{"compound": "Rb2MnGeCl6", "space_group": "Fm-3m", "method": "r²SCAN+U", "ΔEf [eV per atom]": -1.67}
{"compound": "RbLiAl2Se4", "space_group": "P21/m", "method": "HSEsol", "average volume per atom [A^3/atom]": 26.0}
{"compound": "RbLaSe2", "space_group": "R-3m", "method": "HSE06", "theoretical smallest direct gap [eV]": 3.39}
{"compound": "indium(III) telluride", "space_group": "Cc", "method": "the Wannier-Mott model (on r²SCAN's masses and permittivity)", "exciton binding energy Eb (Wannier–Mott model) [eV]": 0.015, "Wannier-Mott exciton radius [Å]": 53.1}
{"compound": "Sc4Ti4V3Ir5", "space_group": "P-43m", "method": "PBE", "average volume per atom [A^3/atom]": 16.2}
{"compound": "PdCrO4", "space_group": "Cmmm", "method": "r2SCAN", "maximum local moment m_max [μB]": 1.56, "magnetization [T]": 0.00, "energetic preference for ferromagnetism over the lowest-lying alternative ordering [meV per magnetic atom]": -21}
{"compound": "NaBa2PuO6", "space_group": "P21/c", "method": "r2SCAN", "remark": "the magnetic order is undecided", "magnetic moment [μB/atom]": 0.00}
{"compound": "MnFe6Ga", "space_group": "Fm-3m", "method": "r2SCAN", "average volume per atom [A^3/atom]": 12.0}
{"compound": "Ag5Pb2O6", "space_group": "Cm", "method": "r2SCAN", "ΔEf [eV per atom]": -0.45}
{"compound": "Na2CuFeO4", "space_group": "P21/m", "method": "r²SCAN+U", "density [g/cm^3]": 4.61, "decomposition energy ΔEd (compound minus competing phases) [meV per atom]": 24}
{"compound": "Co3(PO4)2(OH)2", "space_group": "P-1", "system": "pH: 7", "method": "a Pourbaix diagram (r²SCAN+U, with tabulated energies of ions and oxides)", "thermodynamic driving force for aqueous decomposition at pH 7 and a potential of 1.23 V [eV per atom]": 0.10, "fraction of non-O, non-H atoms dissolved or released as gas at pH 7 and 1.23 V [%]": 40, "volume ratio of oxygen-containing solid products to the parent phase at pH 7 and 1.23 V": 0.5}
{"compound": "Ni2FeSbO6", "space_group": "R3", "method": "HSE06", "ΔEf [eV per atom]": -1.52}